Calculated properties

## TaTi5C4Si2 (P3m1), Ga-for-Si substitution (12-fold site), 25% Ga
RPBE results
density of states within about 0.4 eV of the Fermi level: 0.313 states/eV per atom

## Zr5GaSn3 (P63/mcm)
rVV10 results
density of states within about 0.4 eV of the Fermi level: 0.608 states/eV per atom

## Zr6CN5 (Cmmm), O substituting for N (site 3 of 3), 10% O
DFT (PBEsol) results
density of states within about 0.4 eV of the Fermi level: 0.315 states/eV per atom

## ScCu2N2I (P-6m2), neutral Sc vacancy, 24-atom cell
LAK results
remark: doubtful: a reported test of magnetic order or of stability may not show what is said of it
density of states within about 0.4 eV of the Fermi level: 0.518 states/eV per atom

## GeSi2C2Sn (P3m1), neutral Sn on the C site (next to 3 Si and 1 Sn), 24-atom cell
PW91 results
density of states within about 0.4 eV of the Fermi level: 0.118 states/eV per atom

## TaNbW2SeS7 (Pm)
GFN1-xTB (tight binding) results
density of states within about 0.4 eV of the Fermi level: 0.470 states/eV per atom
energy of mixing from TaNbW2Se8 and TaNbW2S8 in the Pmm2 structure: -2.547 meV/atom

## Zr2V3Fe (R-3m)
DFT (PBEsol) results
density of states within about 0.4 eV of the Fermi level: 0.992 states/eV per atom

## TaWC2 (Pmm2)
r2SCAN meta-GGA results
density of states within about 0.4 eV of the Fermi level: 0.563 states/eV per atom

## WCu (P4/mmm), neutral Cu on the W site, under -3% of biaxial strain in the (001) plane, 32-atom cell
optB88-vdW results
density of states within about 0.4 eV of the Fermi level: 0.610 states/eV per atom

## Ga2NAs (R3m)
revPBE+D3(BJ) results
density of states within about 0.4 eV of the Fermi level: 0.143 states/eV per atom

## Sn2SiGe3 (P3m1)
DFT (PBEsol) results
density of states within about 0.4 eV of the Fermi level: 0.087 states/eV per atom

## NbWS4 (Pm)
PBE+D3(BJ) results
density of states within about 0.4 eV of the Fermi level: 0.365 states/eV per atom

## Pd2Si (P-62m), Al substituting for Si (site 2 of 2), 16.7% Al
r2SCAN meta-GGA results
density of states within about 0.4 eV of the Fermi level: 0.283 states/eV per atom

## TaW3S7Se (P3m1)
GFN1-xTB (tight binding) results
density of states within about 0.4 eV of the Fermi level: 0.262 states/eV per atom

## W2Ni3Si Laves phase, Nb-for-W substitution, 8.33% Nb
DFT (PBE) results
density of states within about 0.4 eV of the Fermi level: 0.976 states/eV per atom

## eta-Hf3N2 (R-3m), neutral interstitial N, 35-atom cell
DFT (PBEsol) results
density of states within about 0.4 eV of the Fermi level: 0.326 states/eV per atom

## PdTe2 (P-3m1), neutral O interstitial, 27-atom cell
DFT (PBE) results
density of states within about 0.4 eV of the Fermi level: 0.433 states/eV per atom

## PtPdCd2 (C2/m), neutral Cd on the Pd site, 36-atom cell
r2SCAN meta-GGA results
density of states within about 0.4 eV of the Fermi level: 0.389 states/eV per atom

## 2H-BaCoO3 (P6_3/mmc)
r2SCAN meta-GGA results
density of states within about 0.4 eV of the Fermi level: 0.377 states/eV per atom
spin polarisation near the Fermi level: -93.67 %
largest spin moment on one atom: 0.797 μB
measured: ordered moment = 0.53 μB (hexagonal, chains of face-sharing CoO6 octahedra, for Co, neutron powder diffraction)

## 1T-PtSSe
r2SCAN+rVV10 results
density of states within about 0.4 eV of the Fermi level: 0.155 states/eV per atom

## Hf3ZrSe7Te (Cm)
PBE+D3(BJ) results
density of states within about 0.4 eV of the Fermi level: 0.147 states/eV per atom

## Ge5Si3C4 (Pm), Ga-for-Ge substitution (site 2 of 5), 10% Ga
DFT-LDA results
density of states within about 0.4 eV of the Fermi level: 0.074 states/eV per atom

## Hf4CN2 (I-4m2)
DFT (PBE) results
density of states within about 0.4 eV of the Fermi level: 0.496 states/eV per atom

## Mo2CuAl5 (P4/mmm)
LAK results
density of states within about 0.4 eV of the Fermi level: 0.105 states/eV per atom